DFT results

| formula | symmetry | method | remark | volume [Å³ per atom] | experimental value |
|---|---|---|---|---|---|
| molybdenum sesquisulfide | P2_1/m, #11 | vdW-DF2 | - | 18.5 | volume 16.48 Å³/atom (diffraction) |
| geikielite (MgTiO3) | R-3 | revPBE | - | 10.8 | volume 10.25 Å³/atom (diffraction) |
| AuSe | C2/m | LAK | - | 27.3 | volume 23.02 Å³/atom (diffraction) |
| zirconium triselenide | P2_1/m, #11 | HSEsol | - | 23.8 | volume 23.74 Å³/atom (diffraction) |
| MgCu2-type ScAl2 | - | r²SCAN+D3 | - | 17.7 | - |
| Li2SO4·H2O | P21 | PBE+D3 | - | 10.2 | volume 10.33 Å³/atom (diffraction) |
| Ag8SiS6 | Pna21 | BLYP | it relaxed far from the starting structure | 22.7 | volume 19.59 Å³/atom (diffraction) |
| alpha-zinc phosphide | P4_2/nmc, #137 | r²SCAN+rVV10 | - | 18.1 | volume 18.59 Å³/atom (diffraction) |